Computed values

| crystal | symmetry | functional | V/N [Å³/atom] | lab value |
|---|---|---|---|---|
| LaLiGe<sub>2</sub> | Pnma | MACE-MPA-0 (machine-learned potential) | 21.8 | volume = 21.35 Å³/atom (200 K, diffraction) |